| Compound | Space group | Case | Theory | Remark | Result | experiment |
|---|---|---|---|---|---|---|
| ZnRh2NiC | P4/mmm | - | HSE | - | C$_{33}$ 375.7 GPa; C$_{44}$ 76.77 GPa; ν (Hill average) 0.309; polycrystalline P-wave velocity 6.238 km s⁻¹; transverse wave speed c$_T$ in a polycrystalline solid 3.281 km s⁻¹; Debye temperature from elastic constants 478.9 K | - |
| Fe$_2$Pb$_2$OS$_2$F$_2$ | I4/mmm | -3% biaxial strain in the (001) plane | r²SCAN | - | volume per atom 16 A^3/atom | - |
| Pb$_2$Tl$_2$KCs | P4mm | - | GGA-PBEsol | - | ρ 7.192 g/cc; mean nearest-neighbour distance 3.351 Å; cell parameter a 5.098 Å; cell length c 8.842 Å; average distance from the Tl site to its 4 nearest neighbors 3.153 Å | - |
| AlTa$_2$W | P4$_2$/mmc | - | r2SCAN-L | - | volume per atom 17 A^3/atom | - |
| AlAgTe$_2$ | P$\bar{4}$m2 | - | PET-OMat-S (machine-learned potential) | - | ΔE$_f$ -0.3 eV per atom | - |
| Al$_2$Li$_2$SSe$_3$ | C2 | - | PET-OMAD-S+D3(BJ) (machine-learned potential) | - | compression modulus 44 GPa | - |
| Fe2CoGe | P4/mmm | - | r²SCAN | - | net magnetization 1.8 μ_B/atom | Fe2CoGe (F-43m): saturation moment per atom = 1.35 μB (polycrystal, 5 K, SQUID magnetometry at 5 T) |
| TiTaNi2Si2 | Amm2 | - | GGA-PBEsol | - | lowest zone-center optical phonon frequency (negative if imaginary) 111.5 cm-1 | - |
| PdK$_2$H$_2$ | I4/mmm | - | r²SCAN | - | electron effective mass m* 0.34 m_e | - |
| PtRbF$_6$ | R$\bar{3}$m | - | r²SCAN | - | mean nearest-neighbour distance 2.026 Å | - |
| MoW$_2$Si | P4$_2$/mmc | - | r²SCAN | - | ΔE$_f$ -0.1 eV per atom | - |
| V$_2$GaInAs$_4$ | Amm2 | - | GGA-PBEsol | - | net magnetization 0.5 μ_B/atom | - |
| CaSO$_4$ | Pmn2$_1$ | - | PET-MAD-S 1.6+D3(BJ) (machine-learned potential) | - | volume per atom 13 A^3/atom | CaSO4 (Cmcm): volume = 12.73 Å³/atom (diffraction) |
| Zn$_4$CdS$_2$Te$_3$ | R3m | - | WC | - | electron effective mass m* 0.10 m_e | - |
| BaAg2Se2 | P-3m1 | - | rSCAN | doubtful: it includes the strain energy of another functional's geometry | ΔE$_f$ -1.0 eV per atom | - |
| AgCd2GaTe4 | I-42m | +0.5% biaxial strain in the (001) plane | PET-OMAD-S (machine-learned potential) | - | volume per atom 32 A^3/atom | - |
| Mo3Rh2Co | P-6m2 | - | HSE | doubtful: the run may have ended in a false, metastable or unconverged electronic or spin state; without LO-TO splitting | highest Γ-point phonon frequency 348 cm-1 | - |
| Li$_3$PTeSe$_3$ | Cm | +1.5% biaxial strain in the (100) plane | GGA-PBEsol | - | volume per atom 24 A^3/atom | - |
| Ga$_6$N$_4$PAs | P3m1 | - | HSE | doubtful: it includes the strain energy of another functional's geometry | ΔE$_f$ -0.3 eV per atom | - |
| In$_2$HgCdF$_{10}$ | P$\bar{1}$ | - | r²SCAN | - | lowest zone-center optical phonon frequency (negative if imaginary) 30.96 cm-1; relative permittivity ε$_r$ (electronic contribution, averaged over directions) 2.433; directionally averaged long-wavelength refractive index 1.560 | - |
| cubic AlN | F$\bar{4}$3m | at 6 GPa | HSE06+BSE | - | index of refraction at 589 nm (excitons included) 2.250 | AlN (phase not stated) at ambient pressure: refractive index = 2.2 (single crystal, approximate, nearly constant over 400-600 nm) |
| Zn$_2$CaPBr$_3$ | Pm | - | evGW@r2SCAN | - | calculated band gap E$_g$ 3.9 eV | - |
| CuHfSi$_2$ | P4/nmm | -1.2% biaxial strain in the (001) plane | r²SCAN | - | (001) out-of-plane strain 1.239 % | - |
| ZnC$_4$H$_4$S$_4$ | C2 | - | r2SCAN+D3(BJ)-ATM | doubtful: it includes the strain energy of another functional's geometry | ΔE$_f$ -0.1 eV per atom | - |
| PtLu | Cmcm | - | SG4 | - | volume per atom 20 A^3/atom | - |
| Cs$_2$CN$_2$ | C2/m | - | HSE | - | calculated band gap E$_g$ 3.8 eV | - |
| Li$_3$PS$_4$ | I$\bar{4}$3m | - | AM05 | - | volume per atom 18 A^3/atom | - |
| Fe$_2$SrS$_4$ | I4/m | - | MS-PBEl | doubtful: it includes the strain energy of another functional's geometry | ΔE$_f$ -0.9 eV per atom | - |
| In$_4$CdP$_4$Se | R3m | - | HSE | - | electron effective mass m* 0.08 m_e | - |
| Al$_2$Pd$_4$Mg$_3$ | P$\bar{3}$m1 | - | PET-MAD-S 1.6 (machine-learned potential) | without LO-TO splitting | highest Γ-point phonon frequency 325 cm-1 | - |
| ZrKAsO$_5$ | C2/c | - | GGA-PBEsol | - | ε(0) 21 | - |
| Zn$_4$Cd$_2$SOTe$_4$ | C2 | - | evGW0@r2SCAN | - | calculated band gap E$_g$ 1.1 eV | - |